PdTaF6 in Fm-3m, at 4 GPa / r2SCAN / volume per atom 18 Å3/atom
tetragonal Ta₄Ru₅Al in P4/mmm / r2SCAN / volume per atom 15 Å3/atom
Ni5Si in P-62m, +0.75% uniaxial strain along [11-20] / r2SCAN / volume per atom 10 Å3/atom
monoclinic HfTaNb₄B₈ in C2/m, (001) plane strained biaxially by +2.25% / PBEsol / volume per atom 11 Å3/atom
tetragonal CoNiIn₁₂ in I4/mmm, (110) plane strained biaxially by +1.5% / PET-OMat-S (machine-learned potential) / volume per atom 24 Å3/atom
Sr2Fe4GeP3 in Amm2 / MACE-MPA-0 (machine-learned potential) / volume per atom 17 Å3/atom
GeSi5 in P3m1 / PBEsol / volume per atom 20 Å3/atom
orthorhombic HgZnSn₂Sb₄ in Fmm2 / MACE-MPA-0 (machine-learned potential) / volume per atom 34 Å3/atom
tetragonal La₄Ni₈CuAgSb₆ in I4̄2m / SevenNet-0 (machine-learned potential) / volume per atom 20 Å3/atom
tetragonal Ta₄Pt₅Pd in P4/mmm, under uniaxial strain of +3% in the [100] direction / PET-OMAD-S (machine-learned potential) / volume per atom 16 Å3/atom
Cd5MgSe4Te2 in P3m1, -0.8% uniaxial strain along [11-20] / PBEsol / volume per atom 30 Å3/atom
C19H15NO6S4 in P-1 / rVV10 / volume per atom 11 Å3/atom; vs lab value: volume = 11.40 Å³/atom (300 K, diffraction)